HSE06 hybrid DFT predicts that bismuth oxytelluride in I4/mmm, #139 (remark: doubtful) has a calculated band gap of 0.29 eV.
MACE-MPA-0 (machine-learned potential) gives BiCsS2 in R-3m, #166 an elastic constant C44 of 18.77 GPa, a Poisson's ratio (Hill average) of 0.277, a longitudinal speed of sound in a polycrystal of 3.330 km/s, a transverse speed of sound in a polycrystal of 1.850 km/s and an elastic Debye temperature of 193.8 K.
DFT (PBEsol) predicts that Cu3AgCo in R3m, #160 has a net moment of 0.32 μB per atom.
M08-SO predicts that Ag2SrS2 in I4_1/amd, #141 (ε = +2% along [110], all other strain components zero) has a calculated smallest direct gap of 4.833 eV.
BLYP gives CuLi2P in F-43m, #216 a volume of 12.8 Å³ per atom. In experiments on CuLi2P (P-3m1), the volume is 13.68 Å³/atom (diffraction).
DFT (PBEsol) predicts that CuNi3Fe2 in P4/mmm, #123 has an energy of formation of -0.03 eV per atom.
r2SCAN+rVV10 predicts that Ge2Bi2Se5 in R3m, #160 (remark: without LO-TO splitting) has a top optical phonon of 211 cm⁻¹.
r2SCAN meta-GGA gives FeVF6 in R-3, #148 a lattice constant a of 5.090 Å, a lattice constant c of 13.43 Å, a density of 3.649 g/cm³ and a mean distance to the nearest neighbour of 1.919 Å.
r2SCAN+SOC predicts that Mo5Ti in P2/m, #10 has a volume of 15.6 Å³ per atom.
r2SCAN meta-GGA predicts that SrAg2Sn2 in I4/mmm has a density of states within about 0.2 eV of the Fermi level of 0.324 states/eV per atom, a Drude plasma energy (mean over directions) of 5.435 eV, a Drude plasma energy (in the basal plane) of 4.831 eV, a Drude plasma energy (along c) of 6.476 eV, a resistivity times mean free path, ρλ (mean over directions) of 16.37 10⁻¹⁶ Ω m² and a resistivity times mean free path, ρλ (in the basal plane) of 19.94 10⁻¹⁶ Ω m².
PBEsol+DMFT predicts that CdPd2Pt in Cmmm, #65 has a calculated band gap of 0.00 eV.
r2SCAN meta-GGA predicts that Sn2ZnHgP4 in I-4, #82 has an energy of formation of -0.14 eV per atom.
r2SCAN meta-GGA predicts that AuPtTi6 in Pm-3, #200 has a volume of 16.1 Å³ per atom.
DFT (PBEsol) gives SnPtCd in F-43m, #216 a resistivity at 300 K of 7.4 μΩ cm.
SCAN+rVV10 predicts that YTeF in P6_3mc, #186 has an energy of formation of -2.71 eV per atom.
DD-PBE0 predicts that aluminum antimonide ((110)-plane biaxial strain: +0.75%) has a calculated smallest direct gap of 1.861 eV. As measured, unstrained AlSb (F-43m) has a smallest direct gap of 2.3 eV (300 K).
HSE06 hybrid DFT gives Nb3TaAsN3 in Pmm2, #25 an energy of formation of -0.87 eV per atom.
PBEsol+D3 gives SrLaAuSTe2 in Cmcm (-1.6% biaxial strain in the (001) plane) a calculated band gap of 0.78 eV.
PET-OMat-S (machine-learned potential) gives AlNaCs2Br6 in Fm-3m, #225 a volume of 34.0 Å³ per atom.
BEEF-vdW gives GaCoRuTi in F-43m, #216 (at 8 GPa) a density of states within about 0.2 eV of the Fermi level of 0.137 states/eV per atom.
CAM-B3LYP gives Zn4SSe2Te in P3m1, #156 a calculated smallest direct gap of 3.931 eV.
DFT-LDA predicts that ordered Hf0.75Zr0.25 in Pm-3m, #221 has a volume of 20.9 Å³ per atom.
PET-OMat-S (machine-learned potential) gives MgCd4S2Se3 in Imm2 (remark: without LO-TO splitting) a top optical phonon of 313 cm⁻¹.
DFT (PBEsol) gives CuFr2Br5 in P4/mmm, #123 a bulk modulus of 12 GPa.
HSE06 hybrid DFT predicts that GaRh2Mn in Fm-3m, #225 (-1.5% strain applied along the [001] axis) has a net moment of 1.19 μB per atom.
DFT-LDA gives Ag2CuC3N3S3 in Cm, #8 ((001)-plane biaxial strain: +3.6%) a calculated smallest direct gap of 1.958 eV.
r2SCAN meta-GGA gives yttrium orthovanadate in I4_1/a, #88 (in the ScVO4 lattice) a mean distance to the nearest neighbour of 1.793 Å and a mean distance from the Y site to its 8 nearest neighbours of 2.257 Å.
DFT (PBEsol) gives Sn3Pb7 in C2/m, #12 ((001)-plane biaxial strain: +2%) a density of states within about 0.2 eV of the Fermi level of 0.503 states/eV per atom and a mean in-plane stress, positive in tension of 1.434 GPa.
DFT (PBEsol) predicts that beta-magnesium silver antimonide ((100)-plane biaxial strain: +1.5%) (remark: without LO-TO splitting) has a top optical phonon of 202 cm⁻¹.
r2SCAN+D3(BJ) predicts that Na2CaS2 in P-3m1, #164 has a density of 2.254 g/cm³, a mean distance to the nearest neighbour of 2.727 Å, a lattice constant a of 4.273 Å, a lattice constant c of 6.997 Å and a mean distance from the Na site to its first shell of neighbours of 2.679 Å.
RS-DDH gives GaAl2BP4 in Pmm2 a calculated band gap of 1.59 eV.
PBEsol+D3 gives potassium lanthanum sulfide in R-3m, #166 (-3% strain applied along the [1-100] axis) an energy relative to the unstrained cell of 5.233 meV/atom and a uniaxial stress, positive in tension of -1.959 GPa.